Computed values

| Crystal | Symmetry | System | experimental value | Method | Remark | Result |
|---|---|---|---|---|---|---|
| RuCo2Ni2Si10 | R-3m | - | - | GGA-PBEsol | - | calculated band gap 0.00 eV |
| Ba2AlTaO6 (barium aluminum tantalate) | Fm-3m | - | - | GGA-PBEsol | without LO-TO splitting | highest zone-center phonon 780 cm-1 |
| Fe7Ge4 | P-6m2 | (11-20) biaxial strain, ε = -1% | - | GGA-PBE | - | lattice constant a 4.042 Å; lattice constant c 9.846 Å; density 8.052 g/cm³; mean distance to the nearest neighbour 2.374 Å; shortest distance from Ge to its first shell of neighbours 2.330 Å; longest distance from Ge to its first shell of neighbours 2.695 Å |
| RuNi | P4/mmm | - | - | GGA-PBEsol | - | formation energy 0.16 eV/atom |
| GaB3N2Sb2 | Pmm2 | at the lattice parameters of GaB3N2As2 | - | HSEsol | - | calculated band gap 0.00 eV |
| Hf2Si (dihafnium silicide) | R-3m | at the lattice parameters of Ti2Si | - | rev-vdW-DF2 | - | density of states within about 0.2 eV of the Fermi level 0.290 states/eV per atom; shear modulus (Hill average) 35.21 GPa; Young's modulus (Hill average) 99.82 GPa; elastic constant C11 207.6 GPa; elastic constant C12 198.6 GPa; elastic constant C13 191.1 GPa |
| Pb2SSe | R-3m | - | PbS0.5Se0.5 (alloy, Fm-3m): band gap 0.33 eV (300 K) | B3LYP | - | calculated band gap 1.46 eV |
| CdGaAlSe4 | I-4 | - | - | LDA | - | calculated smallest direct gap 1.731 eV |
| Hf2ZrS4Se2 | - | 2D form, uniaxial strain of +0.8% parallel to the shortest primitive vector | - | r²SCAN | - | electron affinity 5.05 eV |
| NaBiS2 (sodium bismuth sulfide) | R-3m | (0001) plane strained biaxially by +1.6%, remaining dimensions unchanged | - | r2SCAN+D3(BJ) | doubtful | hole mass (harmonic mean over directions) 0.815 m_e |
| TaCd2 | Cmmm | - | - | GGA-PBEsol | - | calculated band gap 0.00 eV |
| KBe2BO3F2 | R32 | - | a = 4.427, c = 18.744 Å (diffraction), density 2.41 g/cm³ (single crystal) | GGA-PBEsol | - | lattice constant a 4.432 Å; lattice constant c 18.80 Å; density 2.397 g/cm³; mean distance to the nearest neighbour 1.598 Å |